Calculated properties

compound	symmetry	system	functional	remark	work function Φ [eV]	expt.
MoCo2B4	Immm, no. 71	(0 0 1) face, 18.6 Å film	DFT (PBE)	-	5.00	-
NiRu	P4/mmm, no. 123	(1 1 0) face, 10.9 Å film	AM05	-	4.67	-
TaMo3N4	-	(10-10) film, about 7 Å thick, with As for the outermost N	DFT-LDA	-	5.27	-
ordered TiSTe0.25Se0.75	P3m1, no. 156	sheet, 3 layers	PBE+D3(BJ)	-	5.40	-
FePdNi	Imm2, no. 44	(0 1 0) face, 3.5 Å film	DFT (PBEsol)	-	4.69	-
TiMoN	Imma	(100) surface, 6.2 Å film	optB88-vdW	-	3.85	-
NbIrSi	Pnma, no. 62	(0 0 1) face, 10.9 Å film	DFT (PBEsol)	-	4.37	-
D019 MoRh3	P63/mmc, no. 194	(0001) face, 4.4 Å film	DFT (PBE)	-	5.03	-
Ti2Ga	-	(10-10) film, about 8 Å thick, with Ag for the outermost Ga	DFT (PBEsol)	-	3.70	-
CoRhAl	P3m1, no. 156	(11-20) face, 4.0 Å film	DFT (PBEsol)	-	4.31	-
1T-titanium(IV) telluride	-	sheet, 3 layers	optB86b-vdW	-	5.07	TiTe2 (1T-CdI2 type, P-3m1): work function = 5.5 eV ((001) face, very-low-energy electron diffraction)
Nb2AsP	Imm2	(010) surface, 5.1 Å film	DFT-LDA	-	4.41	-
YRu2Si2	I4/mmm	(100) surface, 4.1 Å film	r2SCAN meta-GGA	-	4.38	-
ScCd3	-	(0001) film, about 10 Å thick, with Zn for the outermost Cd	DFT (PBEsol)	-	3.91	-
ordered GeS0.5Se0.5	-	neutral Ge vacancy (V_Ge) (next to 1 S and 2 Se) in a sheet, 32-atom cell	DFT (PBE)	-	4.85	-
lanthanum nickel borocarbide (LaNi2B2C)	I4/mmm, no. 139	(1 0 0) face, 5.7 Å film	r2SCAN+rVV10	-	3.83	-
rock-salt indium(II) selenide	-	(1 1 0) face, 10.5 Å film	DFT (PBE)	-	4.34	InSe (R3m): work function = 4.5 eV ((001) face, XPS secondary-electron cutoff)
half-Heusler yttrium platinum antimonide	-	(1 1 0) face, 6.9 Å film	DFT (PBE)	doubtful	3.69	-
elemental chromium (Cr)	-	(111) film, about 11 Å thick	r2SCAN meta-GGA	-	4.17	-
TaW2N3	P-62m, no. 189	(10-10) face, 17.3 Å film	DFT (PBE)	-	4.62	-
ordered Mg0.25Cd0.25Zn0.5O	Amm2, no. 38	(0 1 0) face, 12.0 Å film	r2SCAN meta-GGA	-	5.44	-
HfSnSe4	P2/m, no. 10	sheet, 1 layer	DFT-LDA	-	6.00	-
TiNiSi4	P4/mmm	(101) surface, 12.6 Å film	r2SCAN meta-GGA	-	5.05	-
CdH2	Fm-3m, no. 225	(1 1 1) face, 17.5 Å film	HSE06 hybrid DFT	doubtful: the cells may differ in a second way, such as a distortion that only some of them made, so their differences needn't come from the stated change	3.52	-
HfTaSe4	-	sheet	DFT (PBE)	-	4.87	-
Ta5NbN6	P-62m, no. 189	(10-10) face, 9.0 Å film	DFT (PBEsol)	-	4.71	-
dhcp Co	P63/mmc	(0001) surface, 10.1 Å film	DFT (PBE)	-	4.95	Co (hcp, P63/mmc): work function = 5.1 eV ((0001) face, 300 K, photoemission)
PdIr	R-3m, no. 166	(10-11) face, 4.7 Å film	RPBE	-	4.83	-
VCoSi	Pnma, no. 62	(0 1 0) face, 5.3 Å film	DFT (PBE)	-	4.71	-
β-nickel sulphide	-	(11-20) face, 18.8 Å film	optB86b-vdW	-	5.38	-
CuAl3	C2/m, no. 12	(0 1 0) face, 9.8 Å film	DFT-LDA	-	4.30	-
rock-salt HfN	Fm-3m	(001) surface, 6.8 Å film	r2SCAN meta-GGA	-	2.13	HfN (Fm-3m): work function = 3.7 eV